DFT results

[PBEsol] Pb2ZrNbO6 (P4/mmm, #123), under biaxial strain of +1% in the (001) plane: density of states within about 0.2 eV of the Fermi energy = 0.446 states/eV per atom, E_strain = 2.969 meV per atom, half-trace of the in-plane stress tensor (compression negative) = 3.478 GPa
[LDA] ordered Mg0.5Zn0.5O (P3m1, #156): volume = 11.6 Å³/atom
[MACE-MPA-0+D3(BJ) (machine-learned potential)] wurtzite GaAs (P63mc, #186), uniaxial [0001] strain of +1.5%, laterally clamped: minimum optical phonon frequency ω_min at the Γ point (imaginary modes negative) = 66.27 cm^-1
[Tersoff (force field)] 51R-SiC (R3m, #160), under biaxial strain of +1.5% in the (0001) plane: volume = 10.4 Å³/atom [experiment: unstrained SiC (51-layer polytype, R3m): volume 10.34 Å³/atom (diffraction)]
[r2SCAN] Ru9Pt (P-6m2, #187): volume = 13.7 Å³/atom
[PBEsol] ZnSO4 (F-43m, #216), at 6 GPa: volume = 18.4 Å³/atom [experiment: ZnSO4 (Pnma) at ambient pressure: volume 11.48 Å³/atom (diffraction)]
[LDA] ZrTi4Nb3N8 (R3m, #160): density of states within about 0.4 eV of the Fermi energy = 0.394 states/eV per atom
[LDA] CaTiO3 (Pm-3m, #221): computed band gap Eg = 1.84 eV [experiment: CaTiO3 (orthorhombic perovskite, Pnma): band gap 3.5 eV]
[PBE] MnIr6Zn5C3 (Pmma, #51): volume = 12.6 Å³/atom
[PBEsol] NiZn5O6 (P3m1), -2% biaxial strain in the (0001) plane: magnetic moment = 0.17 μB/atom
[mBJ] ordered Sn0.5Ge1.5SiN4 (Pm, #6): computed minimum vertical band gap = 3.547 eV
[r2SCAN] ScGeBiS4, sheet: reciprocal of the direction-averaged inverse hole effective mass = 0.555 m₀